We ran DFT-r2SCAN on Ta3GaB4 (Pmmn) and found that its energy of formation is -0.68 eV per atom.

When NaTl₂ScF₆ (Fm-3m) is calculated with r2SCAN+rVV10, the energy of formation is -3.14 eV per atom.

When YInS₂ (R-3m) is calculated with DFT-HSE06, the calculated least direct gap is 2.75 eV.

When Li2Be2O3 (C2/m) is calculated with DFT-r2SCAN, the electronic permittivity is 2.70, the lowest optical vibration is 232 cm⁻¹, the highest vibration at Γ, with the longitudinal shift is 1069 cm⁻¹ and the polar coupling factor 1/ε∞ − 1/ε0 is 0.262.

When LiScSi (P4/nmm) is calculated with anisotropic Eliashberg theory in PBEsol, the superconducting temperature by anisotropic Eliashberg theory is 0.0 K.

We ran DFT-r2SCAN on BaCu₂O₄ (I4₁/a) and found that its volume is 13.3 Å³ per atom.

When CuC4N3 (Fdd2) is calculated with DFT-r2SCAN, the energy of formation is 0.42 eV per atom.

We ran DFT-r2SCAN on Ti2SiAs3 (P-4m2) and found that its net moment is 0.00 μB per atom.

When SrThBr₆ (Pmma) is calculated with TASK, the calculated excess of the least direct gap over the band gap in TASK is 0.19 eV.

When LiNbO3-type magnesium titanate (R3c) is calculated with DFT-PBEsol, the energy of formation is -3.01 eV per atom. Experimentally, MgTiO3 (R-3) has a formation enthalpy of -1570 kJ/mol (298 K, Kubaschewski's thermochemical tables).

We ran phonons alone in PBEsol, at 300 K on NbBeB (P-6m2) and found that its mean free path of electrons at 300 K is 40.3 nm.

When Ti₂TcIn (P4/mmm) is calculated with r2SCAN with the coupling to phonons, the Sommerfeld coefficient γ in r2SCAN is 3.60 mJ/(mol K²).

When ThNiSi (I4₁md) is calculated with DFT-r2SCAN, the volume is 19.4 Å³ per atom.

We ran DFT-PBE on ThMn₂Al₃ (P6/mmm) and found that its density is 6.62 g/cm³, its energy above competing phases is 37 meV/atom, its cohesive energy is 4.36 eV/atom and its states at Fermi level is 0.78 per eV per atom.

When ZnAsP (Pna2₁) is calculated with DFT-HSE06, the calculated least direct gap is 2.13 eV.

When Cs₂SnBiAs (C2/m) is calculated with DFT-r2SCAN, the energy of formation is -0.51 eV per atom.

When MgCu₂ Laves phase is calculated with phonons alone in r2SCAN, at 300 K, the mean free path of electrons at 300 K in r2SCAN is 18.6 nm.

When Gd₂NiCoO₆ (R-3) is calculated with r2SCAN+U, the energy of formation is -2.47 eV per atom.

When rubidium dibromoiodide (Pnma) is calculated with DFT-r2SCAN, the electronic permittivity is 3.91.

When AgGe2P3 (Imm2) is calculated with HSE06+D3, the net moment is 0.00 μB per atom.

We ran DFT-r2SCAN on LiCa₂Pt (Fm-3m) and found that its energy of formation is -0.54 eV per atom.

When V3Sn (Pm-3n) is calculated with DFT-r2SCAN, the Fermi velocity is 1.09 10⁵ m/s.

We ran DFT-r2SCAN on K2Ca3Si3O10 (C2/c) and found that its density is 3.10 g/cm³, its energy above competing phases is -3 meV/atom and its cohesive energy is 5.86 eV/atom.

We ran PBEsol, at 300 K with vibrations on LiAg (Pnma) and found that its volume at 300 K with vibrations by PBEsol is 16.08 Å³ per atom. As measured, LiAg (Pm-3m) has a volume of 15.90 Å³/atom (diffraction).